{"formula": "InGa2Al3P6", "sg": "Pm", "xc": "r2SCAN", "lowest zone-center optical phonon frequency (negative if imaginary) [1/cm]": 64.35}
{"formula": "ordered AlAs0.5Sb0.5", "sg": "P-4m2", "xc": "RPBE", "C13 [GPa]": 37.57, "C33 [GPa]": 85.86, "C44 [GPa]": 41.36, "isotropic Poisson ratio (VRH)": 0.242, "Vickers hardness HV from an empirical formula [GPa]": 5.047, "vL (polycrystal) [km s⁻¹]": 5.093}
{"formula": "Al4P2AsSb", "sg": "R3m", "xc": "PBEsol", "average volume per atom [A^3/atom]": 23.0}
{"formula": "Ru6Ge2Si", "sg": "P-6", "case": "-0.5% biaxial strain in the (0001) plane", "xc": "PBEsol", "DOS near EF (about ±0.2 eV) [states/eV per atom]": 0.799, "energy relative to the unstrained structure [meV/atom]": 0.955, "mean in-plane stress σ∥ (positive = tensile) [GPa]": -2.122}
{"formula": "Ta3AlC2", "sg": "P63/mmc", "case": "+2% uniaxial strain along [0001], other dimensions held", "xc": "rev-vdW-DF2", "DOS near EF (about ±0.4 eV) [states/eV per atom]": 0.196}
{"formula": "rock-salt gallium(III) nitride", "sg": "Fm-3m", "experiment": "GaN (P63mc): shear modulus = 123 GPa (isotropic average of measured elastic constants), Young's modulus = 308 GPa (single crystal), Poisson's ratio = 0.23 (biaxial strain, survey of literature data, x-ray lattice strain), longitudinal speed of sound = 7.799 km/s (single crystal, average of measured single-crystal elastic constants), transverse speed of sound = 4.444 km/s (single crystal, average of measured single-crystal elastic constants)", "xc": "GFN1-xTB (tight binding)", "VRH shear modulus G [GPa]": 68.70, "VRH-averaged elastic modulus E [GPa]": 172.5, "energy relative to wurtzite [meV/atom]": 383.9, "isotropic Poisson ratio (VRH)": 0.255, "vL (polycrystal) [km s⁻¹]": 5.745, "speed of sound (shear waves, polycrystal) [km s⁻¹]": 3.293}
{"formula": "Tl2InBi3", "sg": "P-3m1", "xc": "PET-OMat-S (machine-learned potential)", "remark": "without LO-TO splitting", "highest-frequency Γ mode without LO–TO splitting [1/cm]": 80}
{"formula": "CdZnAl4O8", "sg": "F-43m", "case": "at 20 GPa", "xc": "PBEsol", "average volume per atom [A^3/atom]": 9.2}
{"formula": "manganese(II) selenide (MnSe)", "sg": "P63/mmc", "experiment": "a = 3.87, c = 6.3 Å (NiAs type, powder, 4.2 K, neutron diffraction); MnSe (Fm-3m): density = 5.45 g/cm³", "xc": "PBEsol", "cell parameter a [Å]": 3.680, "cell length c [Å]": 6.046, "mass density [g cm⁻³]": 6.272, "mean nearest-neighbor separation [Å]": 2.607}
{"formula": "indium(II) telluride (InTe)", "sg": "P-6m2", "case": "+0.75% biaxial strain in the (0001) plane", "xc": "PBE+D4", "energy relative to the unstrained structure [meV/atom]": 0.765, "mean in-plane stress σ∥ (positive = tensile) [GPa]": 0.433}
{"formula": "copper monoselenide (CuSe)", "sg": "Cmcm", "case": "-0.8% biaxial strain in the (001) plane", "experiment": "unstrained CuSe (P63/mmc): volume = 19.31 Å³/atom (diffraction)", "xc": "PET-OMAD-S (machine-learned potential)", "average volume per atom [A^3/atom]": 18.8}
{"formula": "MgZn2Te3", "sg": "Imm2", "case": "+2% biaxial strain in the (001) plane", "xc": "HSE06+D3(BJ)-ATM", "computed direct gap Eg,dir [eV]": 2.327}